Calculated properties

When Mg2ZnSSe2 (I-4m2) is calculated with PBE, the density is 3.433 g/cm³, the mean distance to the nearest neighbour is 2.487 Å, the lattice constant a is 4.108 Å, the lattice constant c is 17.42 Å and the mean distance from the Mg site to its 4 nearest neighbours is 2.528 Å. We ran PBEsol on ψ-Au$_3$In$_2$ (biaxial ε$_∥$ = -1%, (0001) plane) and found that its density of states within about 0.2 eV of the Fermi level is 0.300 states/eV per atom. When CsCl-type LiPd (Pm-3m, no. 221) is calculated with SevenNet-l3i5 (machine-learned potential), the bulk modulus is 61 GPa. When NaYPd$_{10}$ (P6/mmm, no. 191) (+0.8% uniaxial strain parallel to [0001]) is calculated with SevenNet-l3i5 (machine-learned potential), the energy relative to the unstrained cell is 0.662 meV/atom and the uniaxial stress, positive in tension is 1.440 GPa. When HfSiO4 (amorphous) is measured, the band gap is 6.0 eV. When hafnon (HfSiO$_4$) is calculated with PBE0, the calculated band gap is 7.98 eV. Experimentally, unstrained PbTiO3 (P4mm) has an electronic permittivity of 7 (300 K). Experimentally, unstrained PbTiO3 (tetragonal, P4mm) has a refractive index of 2.75 (at 589 nm). When tetragonal PbTiO$_3$ (P4mm, no. 99) (biaxial ε$_∥$ = +3%, (001) plane) is calculated with PBEsol, the mean electronic relative permittivity is 7.630 and the long-wavelength refractive index (mean over directions) is 2.762. We ran PET-OMAD-S (machine-learned potential) on In$_3$PAs$_2$ (I-4m2, no. 119) and found that its lowest optical phonon at the zone centre (negative if imaginary) is 48.69 cm⁻¹. When WP (Pnma, no. 62) (lattice parameters set to FeP values) is calculated with PBEsol, the mean distance to the nearest neighbour is 2.278 Å and the mean distance from the W site to its 6 nearest neighbours is 2.300 Å. When Sc$_2$InGa$_3$N$_6$ (Pm, no. 6) (biaxial ε$_∥$ = +1%, (001) plane) is calculated with PBEsol, the volume is 10.7 Å³/atom. Experiment gives Al0.75Ga0.25N (alloy, wurtzite, P63mc) a band gap of 5.25 eV (film, 300 K, deep-UV photoluminescence). When ordered Al$_{0.75}$Ga$_{0.25}$N (Pm-3m, no. 221) (P = 8 GPa) is calculated with HSE06@PBE, the calculated smallest direct gap is 3.510 eV. Experiment gives unstrained Cu2ZnSnSe4 (stannite, I-42m) a density of 5.67 g/cm³ (298 K). Experiment gives unstrained Cu2ZnSnSe4 (I-42m) a = 5.688, c = 11.338 Å (diffraction). When stannite-type Cu$_2$ZnSnSe$_4$ (biaxial ε$_∥$ = +1.2%, (001) plane) is calculated with r2SCAN, the lattice constant a is 5.759 Å, the lattice constant c is 11.25 Å, the density is 5.582 g/cm³, the mean distance to the nearest neighbour is 2.446 Å, the shortest distance from Zn to its first shell of neighbours is 2.483 Å and the longest distance from Zn to its first shell of neighbours is 2.483 Å. When TlAlF$_4$ (I4/mcm, no. 140) (biaxial ε$_∥$ = -0.75%, (110) plane) is calculated with PBE, the calculated band gap is 4.18 eV.